formula	space group	theory	remark	result	experimental value
LaI3	P63/mmc	HSE06+D3	-	calculated lowest direct bandgap 2.40 eV; density ρ 4.58 g cm⁻³; ΔE vs. competing phases 177 meV/atom	LaI3 (Cmcm): density = 5.63 g/cm³
KCu<sub>2</sub>H<sub>3</sub>O<sub>10</sub>Se<sub>2</sub>	C2/m	GGA-PBEsol	-	dominant hopping parameter t for the frontier d bands 0.080 eV; spread of the on-site energies of the frontier d orbitals 0.00 eV; frontier d-band width 0.48 eV; number of dimensions spanned by the strong hopping paths 1	-
Ga<sub>2</sub>PbBr<sub>8</sub>	C2/m	rev-vdW-DF2	-	ΔH<sub>f</sub> -0.82 eV/atom	-
europium(II) orthosilicate	Ama2	the learned potential PET-OMATPES, at its own relaxed structure and not DFT's	-	volume after relaxation with a machine-learning potential only 14.45 A^3/atom; MLIP formation energy of the MLIP-relaxed structure -3.189 eV/atom; MLIP E<sub>hull</sub> (MLIP-relaxed structure) -14 meV/atom	-
BiPb<sub>2</sub>SbO<sub>6</sub>	R-3	HSE06 hybrid DFT	-	calculated energy gap 3.00 eV	-
B20 nickel monosilicide	-	GGA-PBE	-	ΔH<sub>f</sub> -0.40 eV/atom	NiSi (Pnma): formation enthalpy = -86.3 kJ/mol, or -0.447 eV/atom
uranium nitride bromide	Pmmn	r2SCAN+rVV10	-	calculated lowest direct bandgap 0.66 eV	-
MoO<sub>2</sub>Cl<sub>2</sub>·H<sub>2</sub>O	Pmn2<sub>1</sub>	r2SCAN+D4	-	calculated lowest direct bandgap 2.71 eV	-
orthorhombic calcium hafnium oxide	Pnma	PBEsol, at 300 K with vibrations	-	PBEsol volume at 300 K including vibrational effects 12.70 A^3/atom	-
PdSe<sub>4</sub>	P-1	r2SCAN+rVV10	-	density ρ 5.42 g cm⁻³; ΔE vs. competing phases 109 meV/atom; atomisation energy per atom 3.14 eV/atom; DOS at E<sub>F</sub> 0.19 per eV per atom	-
CsCoF4	P4/mmm	r2SCAN meta-GGA	-	net magnetic moment μ 0.00 μB/atom	-
AuCdGa	P-62m	r2SCAN meta-GGA	-	ΔH<sub>f</sub> -0.16 eV/atom	-
Nb<sub>2</sub>ZrI<sub>6</sub>	P-1	r2SCAN+D4	-	density ρ 5.57 g cm⁻³	-
Fe<sub>8</sub>Nb<sub>2</sub>Zr<sub>2</sub>Y	P6/mmm	r2SCAN meta-GGA	the magnetic order is undecided	largest local moment 2.78 μB; magnetisation μ<sub>0M</sub> 0.00 T; absolute spin polarisation at the Fermi level 0.0 %; FM stabilisation energy against the most favourable competing order -2.6 meV per magnetic atom	-
Mo<sub>2</sub>WB<sub>3</sub>	Cmcm	GGA-PBE	-	ΔH<sub>f</sub> -0.46 eV/atom	-
LuTlF<sub>6</sub>	P2<sub>1</sub>/m	r2SCAN meta-GGA	-	ΔH<sub>f</sub> -3.20 eV/atom	-